First-principles data

r2SCAN run on Al4P2AsSb (Pm) finished: hole effective mass m_h* harmonically averaged over directions = 0.266 m_e, frequency of the highest optical mode at Γ in the computed cell = 422.7 cm^-1
r²SCAN+D4 run on Zn-Ag compound ZnAg3 (P63/mmc) finished: calculated VBM–CBM gap = 0.00 eV
PBEsol run on Cu-Hf compound CuHf2 (C2/m) finished: average volume per atom = 18.2 Å³/atom; vs observed: CuHf2 (I4/mmm): volume = 18.64 Å³/atom (diffraction)
SevenNet-0 (machine-learned potential) run on LiSc2NbO6 (lithium scandium niobium oxide) (Pm) finished: modulus of rigidity (Hill average) = 26.59 GPa, VRH-averaged elastic modulus E = 71.16 GPa, frequency of the highest optical mode at Γ in the computed cell = 872.4 cm^-1, Poisson's ratio (Voigt–Reuss–Hill average) = 0.338, polycrystalline longitudinal elastic wave velocity v_l = 5.699 km/s, polycrystalline shear wave velocity = 2.817 km/s
PBE+D3(BJ) run on Al2InGaTeSe3 (Cm), two-dimensional crystal, N = 2 layers finished: average distance from each atom to its closest neighbor = 2.498 Å, thickness excluding van der Waals radii = 13.45 Å, average layer spacing d_avg = 8.271 Å
PBE+D3(BJ) run on InAlAsSb (Pmm2) finished: bulk elastic modulus = 54 GPa
r2SCAN run on ThPt2Si2 (thorium platinum silicide) (P4/nmm), neutral Th_{Pt} center (4-fold site), simulation box of 30 atoms finished: mean outward NN displacement Δr around the defect = 0.303 Å, largest atomic shift in the host crystal = 0.311 Å
LDA run on YSc3In2N6 (yttrium scandium indium nitride) (Pmmm) finished: calculated VBM–CBM gap = 0.61 eV
LDA run on Be2Cd2HgTe5 (beryllium cadmium mercury telluride) (R3m), (11-20) facet, 6.4 Å slab finished: electron affinity = 4.18 eV
r2SCAN run on WRuO4 (tungsten ruthenium oxide) (Cmmm), (010) facet, 10.2 Å slab finished: workfunction = 5.24 eV
r2SCAN run on pyrite-type platinum diantimonide (Pa-3), neutral V_{Sb} center, simulation box of 24 atoms finished: DOS within ~0.4 eV of E_F = 0.276 states/eV per atom
RPBE run on TiGa3O6 (R3) (remark: doubtful: it includes the strain energy of another functional's geometry) finished: heat of formation = -1.80 eV atom⁻¹
revPBE run on gold, (111)-oriented slab, thickness of about 9 Å, with substitution of the outermost Au by Fe finished: workfunction = 4.84 eV
HSE06@PBE run on Li2ZrN2 (P-3m1) finished: calculated VBM–CBM gap = 2.99 eV
r2SCAN run on CsKAgInBr6 (F-43m) finished: frequency of the highest optical mode at Γ in the computed cell = 180.4 cm^-1
TPSS run on zirconium silicon sulfide (P4/nmm), O_{S} center, 1 out of 8 (remark: doubtful: it includes the strain energy of another functional's geometry) finished: ΔE_sub = -0.89 eV